Calculated properties

trigonal CaLa (P-3m1) by PBEsol -> volume 38 Å³/atom
K4ZnSb2 (R-3m) by r2SCAN+D3(BJ) -> volume 42 Å³/atom
cubic AlIn3Se4 (Pm-3m) by r²SCAN -> density 5.905 g/cm³, mean distance to the nearest neighbour 2.891 Å, lattice constant a 5.782 Å, mean distance from In to its 6 nearest neighbours 2.891 Å, mean distance from Al to its 6 nearest neighbours 2.891 Å
tetragonal ZrPd2Au (I4/mmm) by MACE-MPA-0 (machine-learned potential) -> elastic constant C44 101.2 GPa, Poisson's ratio (Hill average) 0.320, longitudinal speed of sound in a polycrystal 4.774 km/s, transverse speed of sound in a polycrystal 2.457 km/s, elastic Debye temperature 318.4 K
tetragonal Al2GeSe (I-42d), +2% (001) biaxial strain by SevenNet-0 (machine-learned potential) -> volume 24 Å³/atom
orthorhombic Nb2RuMo (Pmmm) by PET-OMAD-S (machine-learned potential) (remark: without LO-TO splitting) -> highest zone-center phonon 256 cm-1
orthorhombic VMo (Imma) by optB88-vdW (remark: doubtful: it includes the strain energy of another functional's geometry) -> formation energy -0.1 eV/atom
Heusler HfPd2Sn (Fm-3m), +0.8% biaxial strain in the (001) plane by LDA -> volume 17 Å³/atom
orthorhombic SrTiSi2O7 (Cmcm), uniaxial strain ∥ [001]: +1.5% by r²SCAN -> static dielectric constant 10
tetragonal Ti2HfZn (I4/mmm) by vdW-DF2 -> formation energy 0.0 eV/atom
tetragonal AlAs (P42/mnm), uniaxial strain ∥ [110]: -1.2% by LDA -> volume 23 Å³/atom [experiment: unstrained AlAs (F-43m): volume 22.67 Å³/atom (diffraction)]
rhombohedral HgMg3TeSe3 (R3m) by LDA -> electron effective mass 0.12 m_e
NaLiZnS2 (P3m1) by r²SCAN -> mean lattice thermal conductivity at 300 K 3.336 W/(m K), lattice thermal conductivity across the c axis at 300 K 4.077 W/(m K), lattice thermal conductivity along the c axis at 300 K 1.854 W/(m K), mean lattice thermal conductivity at 300 K with a single isotope of each element 3.384 W/(m K)
hexagonal PtCd5 (P-62m) by PBEsol -> volume 19 Å³/atom
tetragonal LaInTe (P4/nmm) by HSE06 -> volume 31 Å³/atom
LaYNb2O8 (I-4) by PBEsol -> volume 13 Å³/atom
hexagonal Mg5ZnO6 (P-6m2), at a pressure of 8 GPa by BLYP -> computed smallest direct gap 3.342 eV
trigonal Nb2Mo2Se5Te3 (P3m1) by HSE06 -> magnetic moment 0.2 μB/atom
NiAuAl2 (P3m1) by HSE06 -> elastic Debye temperature 265.0 K
chalcopyrite AgAlSe2, uniaxial strain ∥ [100]: -1% by PBEsol (remark: doubtful) -> mean electronic relative permittivity 7.393, long-wavelength refractive index (mean over directions) 2.719 [experiment: unstrained AgAlSe2 (chalcopyrite, I-42d): refractive index 2.47]
orthorhombic Al5As3Sb2 (Imm2), +3% equibiaxial strain in (001), other strain components zero by WC -> computed band gap 0.8 eV
orthorhombic Rb2VCl3F (Immm), uniaxial strain ∥ [001]: +2.4% by CHGNet 0.3.0 (machine-learned potential) (remark: not the ground state) -> energy relative to the unstrained cell 0.899 meV/atom, uniaxial stress, positive in tension 0.410 GPa
trigonal Cs2KAt3 (P-3m1) by LDA -> elastic constant C13 11.66 GPa, elastic constant C33 17.20 GPa, elastic constant C44 11.39 GPa, Poisson's ratio (Hill average) 0.309, longitudinal speed of sound in a polycrystal 2.038 km/s, transverse speed of sound in a polycrystal 1.070 km/s
BaSrCu2As2 (P-3m1) by HSE06 (remark: doubtful) -> computed band gap 0.4 eV
orthorhombic CaPtPb2O6 (Cmmm) by MACE-MPA-0 (machine-learned potential) -> shear modulus (Hill average) 41.84 GPa, Young's modulus (Hill average) 108.7 GPa, Poisson's ratio (Hill average) 0.298, longitudinal speed of sound in a polycrystal 4.184 km/s, transverse speed of sound in a polycrystal 2.243 km/s, elastic Debye temperature 303.1 K
CdIn4P4Se (R3m) by r2SCAN+rVV10 -> volume 26 Å³/atom
Sr2CuSn3 (Cm) by PBEsol -> mean distance from the Cu site to its 4 nearest neighbours 2.654 Å
Y3GaSe2 (Immm), +2% biaxial strain in the (001) plane by r²SCAN -> lowest optical phonon at the zone centre (negative if imaginary) 93.85 cm⁻¹
rhombohedral InGa5AlSb7 (R3m) by PET-OMat-S (machine-learned potential) -> shear modulus (Hill average) 25.81 GPa, Young's modulus (Hill average) 64.44 GPa, elastic constant C11 80.42 GPa, elastic constant C12 25.34 GPa, elastic constant C13 20.97 GPa, elastic constant C33 88.91 GPa
wurtzite-derived Mg2SbN3 (Cmc21), uniaxial strain ∥ [001]: -1.6% by PBEsol -> energy relative to the unstrained cell 1.468 meV/atom, uniaxial stress, positive in tension -2.030 GPa
orthorhombic MgZr3N (Pmmm), at a pressure of 12 GPa by MACE-MPA-0 (machine-learned potential) -> lowest optical phonon at the zone centre (negative if imaginary) 116.9 cm⁻¹
cubic NbNi2In (Fm-3m) by r²SCAN -> computed band gap 0.0 eV